Calculated properties

According to DFT-PBEsol, the (110) surface of Heusler MnNi2Sb (space group Fm-3m) (8.4 Å film) has a N(E) within ~0.2 eV of E_F of 0.653 states/eV per atom, a DOS spin polarization near E_F of -9.53 % and a maximum local spin moment of 3.846 μ_B.
According to DFT-PBE, the (11-20) surface of Ge3Si2C3 (space group P3m1) (6.6 Å film) has a surface energy per unit area of 0.75 J/m².
According to vdW-DF-C09, the (010) facet of orthorhombic HfZr2TiN2 (space group Amm2) (thickness t = 15.4 Å) has a workfunction of 2.76 eV.
At the DFT-PBE level, the (100) facet of orthorhombic BiSbSe3 (space group Pnma) (thickness t = 5.8 Å) shows a surface energy per unit area of 0.04 J/m².
At the DFT (LDA) level, the (010) facet of monoclinic HZO (HfZrO4) (space group Pc) (thickness t = 5.0 Å) shows an EA of 4.04 eV.
According to GLLB-SC, an atomically thin sheet of Janus SnSSe (space group P3m1) (2L) has a calculated band gap of 1.59 eV. Experiment gives SnSSe (alloy, P-3m1) a band gap of 1.59 eV (nanostructure, diffuse reflectance).
According to HSE06@PBE, the (11-20) facet of rhombohedral IGZO (InGaZnO4) (space group R3m) (thickness t = 8.4 Å) has an EA of 4.57 eV.
At the HSE06@PBE level, orthorhombic SnGeSi6O16 (space group Fmmm) shows a calculated band gap of 5.30 eV.